Calculated properties

compound, space group, system, method, result, expt.
AsSbCl3I3, P3, -, PBE+D3(BJ), Hill shear modulus 5.13 GPa; Young's modulus (Voigt–Reuss–Hill average) 12.25 GPa; c11 18.07 GPa; c12 1.23 GPa; c13 2.41 GPa, -
Cs2SnF6, Fm-3m, -, LDA, Hill shear modulus 7.65 GPa; Young's modulus (Voigt–Reuss–Hill average) 20.77 GPa; c44 7.99 GPa; shear sound speed (polycrystalline) 1.242 km s⁻¹; θ_D^el 157.2 K, -
Sn2Pb3Ge5, R3m, -, PET-OMAD-S (machine-learned potential), Hill shear modulus 16.70 GPa; Young's modulus (Voigt–Reuss–Hill average) 44.43 GPa; c11 69.98 GPa; c12 32.92 GPa; c13 28.04 GPa; c33 74.30 GPa, -
SnSe, Fm-3m, same cell size and shape as GeSe, r2SCAN, Hill shear modulus 43.51 GPa; Young's modulus (Voigt–Reuss–Hill average) 116.2 GPa; c11 304.1 GPa; c12 24.01 GPa; c44 14.35 GPa; polycrystalline Poisson's ratio ν (Hill average) 0.335, "unstrained SnSe (Pnma): Poisson's ratio = 0.37 (ultrasonic pulse echo); unstrained SnSe (α, Pnma): shear modulus = 16 GPa, Young's modulus = 39 GPa"
SnAlS2F, P4/mmm, -, LDA, Hill shear modulus 64.47 GPa; Young's modulus (Voigt–Reuss–Hill average) 158.8 GPa; c11 185.4 GPa; c12 67.07 GPa; c13 40.38 GPa; c33 220.6 GPa, -
ZrTaB2, P4/mmm, -, MACE-MPA-0 (machine-learned potential), Hill shear modulus 130.8 GPa; Young's modulus (Voigt–Reuss–Hill average) 328.1 GPa; c11 383.1 GPa; c12 192.2 GPa; c13 91.97 GPa; c33 484.7 GPa, -
NbC, P-6m2, -, MACE-MPA-0 (machine-learned potential), Hill shear modulus 81.64 GPa; Young's modulus (Voigt–Reuss–Hill average) 226.7 GPa; c11 469.6 GPa; c12 272.1 GPa; c13 247.5 GPa; c33 584.0 GPa, "NbC (Fm-3m): shear modulus = 198 GPa (room-temperature experiment of Brown et al. 1966), Young's modulus = 580 GPa"
InN, -, -, GFN1-xTB (tight binding), Hill shear modulus 28.57 GPa; Young's modulus (Voigt–Reuss–Hill average) 76.25 GPa; c11 118.8 GPa; c12 56.97 GPa; c13 52.35 GPa; c33 131.0 GPa, "C12 = 104 GPa (298 K); InN (P63mc): C11 = 225 GPa (film, grazing-incidence inelastic x-ray scattering), C13 = 108 GPa (film, grazing-incidence inelastic x-ray scattering), C33 = 265 GPa (film, grazing-incidence inelastic x-ray scattering)"
MoCo2Al, P4/mmm, -, SevenNet-0 (machine-learned potential), Hill shear modulus 40.17 GPa; Young's modulus (Voigt–Reuss–Hill average) 109.9 GPa; c11 173.6 GPa; c12 94.89 GPa; c13 130.7 GPa; c33 238.0 GPa, -
AsPSe3, C2/m, -, PBE+D3(BJ), Hill shear modulus 27.29 GPa; Young's modulus (Voigt–Reuss–Hill average) 64.65 GPa; polycrystalline Poisson's ratio ν (Hill average) 0.184, -
ZrRuPtSi2, I-4m2, -, PET-OMat-S (machine-learned potential), Hill shear modulus 85.19 GPa; Young's modulus (Voigt–Reuss–Hill average) 221.8 GPa; c11 290.8 GPa; c12 157.9 GPa; c13 112.0 GPa; c33 331.7 GPa, -
TaWAl10, P312, -, SevenNet-l3i5 (machine-learned potential), Hill shear modulus 39.07 GPa; Young's modulus (Voigt–Reuss–Hill average) 106.2 GPa; c11 173.0 GPa; c12 111.7 GPa; c13 93.40 GPa; c33 190.3 GPa, -
In2GaAs3, P3m1, -, PBEsol, Hill shear modulus 29.79 GPa; Young's modulus (Voigt–Reuss–Hill average) 76.42 GPa; c11 102.3 GPa; c12 38.05 GPa; c13 33.09 GPa; c33 115.0 GPa, -
LuTiO2S, P4/mmm, -, MACE-MPA-0 (machine-learned potential), Hill shear modulus 42.74 GPa; Young's modulus (Voigt–Reuss–Hill average) 115.6 GPa; c11 338.2 GPa; c12 148.4 GPa; c13 46.97 GPa; c33 151.5 GPa, -
Al6P2NAs3, P31m, -, GFN1-xTB (tight binding), Hill shear modulus 31.41 GPa; Young's modulus (Voigt–Reuss–Hill average) 82.08 GPa; c11 117.6 GPa; c12 56.94 GPa; c13 37.23 GPa; c33 138.6 GPa, -
CdMg3O4, P-4m2, -, MACE-MPA-0 (machine-learned potential), Hill shear modulus 37.64 GPa; Young's modulus (Voigt–Reuss–Hill average) 100.4 GPa; c11 169.2 GPa; c12 43.99 GPa; c13 89.35 GPa; c33 126.3 GPa, -